DFT results

Cs₂Pt₃S₂Se₂ (No. 42) by HSE06@PBE → calculated band gap Eg 2.41 eV
ordered Ga₁.₅Al₀.₅O₃ (No. 8), +0.75% uniaxial deformation along [001] by PBE+D3 → calculated band gap Eg 2.33 eV [observed: Ga1.5Al0.5O3 (alloy, monoclinic beta, C2/m): band gap 5.15 eV (film, XPS energy loss onset)]